First-principles data

At the evGW0@PBEsol level, NaTlCdS2 (C2/m) shows a calculated smallest direct gap of 2.024 eV.

According to MGGAC, KRbMg₃GeP₄ (P2) (uniaxially strained by -2.4% along [001]) has a calculated smallest direct gap of 2.131 eV.

At the HISS level, BiInSe₂ (R3m) shows a calculated smallest direct gap of 0.833 eV.

According to HSE06, Hg₄ZnS₄Te (Imm2) has a calculated smallest direct gap of 0.170 eV.

According to HSE06, HfRhP (F-43m) has a calculated smallest direct gap of 1.553 eV.

At the PBEsol level, brownmillerite-type Sr₂In₂O₅ ([001] axis strained by +2%, remaining dimensions unchanged) shows a calculated smallest direct gap of 1.016 eV.

At the r²SCAN50 level, In₂GaAl₂Sb₅ (Imm2) shows a calculated smallest direct gap of 2.852 eV.

At the HSE06 level, Ge₅Si₃ (P-43m) shows a calculated smallest direct gap of 1.093 eV.

At the HSE06 level, PbZn₃STe₃ (R3m) (at the lattice parameters of HgZn₃STe₃) shows a calculated smallest direct gap of 1.412 eV.

At the WC level, NaLuAs₂O₆ (R3) shows a calculated smallest direct gap of 1.338 eV.

At the HSE06+D3 level, ZrSe2 (R-3m) (+0.75% biaxial strain in the (0001) plane) shows a calculated smallest direct gap of 1.876 eV, an energy relative to the unstrained cell of 1.131 meV/atom and a mean in-plane stress, positive in tension of 0.942 GPa. In experiments on unstrained ZrSe2 (P-3m1), the smallest direct gap is 1.61 eV.

At the sX-LDA level, GaAl₃Sb₄ (P-4m2) shows a calculated smallest direct gap of 1.185 eV.